Calculated properties

1. Ba₃MgNb₂O₉ (#164): HSE06 hybrid DFT calculated E_gap 4.36 eV
2. Rb₂AgVS₄ (#70), on the r2SCAN+rVV10 structure: DD-r2SCANH with spin-orbit coupling calculated E_gap 3.13 eV
3. BaSrTi2O6 (Fm-3m): PBE0 calculated E_gap 4.05 eV [lab value: Ba0.5Sr0.5TiO3 (alloy, Pm-3m): optical gap 3.05 eV (film, spin-coated at 5500 rpm on Si, annealed at 850 C, Tauc plot from reflectance)]
4. Mn₃Ta₂O₈ (#88): revPBE+D3 (remark: D3 may have made this false) calculated E_gap 1.69 eV
5. berthierite (FeSb₂S₄): r2SCAN, corrected for spin-orbit coupling calculated E_gap 0.62 eV
6. C-type Dy₂O₃: B3LYP (remark: 4f levels left out) calculated E_gap 5.78 eV [lab value: band gap 4.9 eV]
7. PbAlO(BO3) (Pnma): AM05 calculated E_gap 3.07 eV
8. ThO2 (Fm-3m): DFT-LDA calculated E_gap 4.39 eV [lab value: band gap 5.5 eV (approximate)]
9. Li₂EuGeS₄ (#121): BLYP calculated E_gap 0.21 eV [lab value: optical gap 2.54 eV (reported as an indirect gap, at an unstated temperature)]
10. ThSi2-type BaGe₂: optB88-vdW calculated E_gap 0.00 eV [lab value: BaGe2 (orthorhombic, Pnma): band gap 1.0 eV]
11. defect chalcopyrite CdGa₂S₄, on the r2SCAN structure: B3LYP calculated E_gap 3.56 eV [lab value: band gap 3.44 eV (defect chalcopyrite, 298 K)]
12. Li2MoO3(TeO3) (P21/c), on the r2SCAN structure: G0W0@HSE06 calculated E_gap 5.52 eV
13. B2 CsAu, on the r2SCAN structure: G0W0@PBE calculated E_gap 2.31 eV [lab value: optical gap 2.6 eV (optical absorption)]
14. Th₂S₃ (#62): B3LYP calculated E_gap 0.23 eV
15. defect chalcopyrite HgGa2Se4 (I-4), on the r2SCAN+rVV10 structure: DD-RSH-CAM with spin-orbit coupling calculated E_gap 2.11 eV [lab value: band gap 1.95 eV (300 K, unpolarized, optical absorption)]
16. M'-YTaO4 (P2/c), on the r2SCAN structure: HISS calculated E_gap 6.53 eV [lab value: optical gap 5.1 eV (at an unstated temperature, from absorption and luminescence, on a powder)]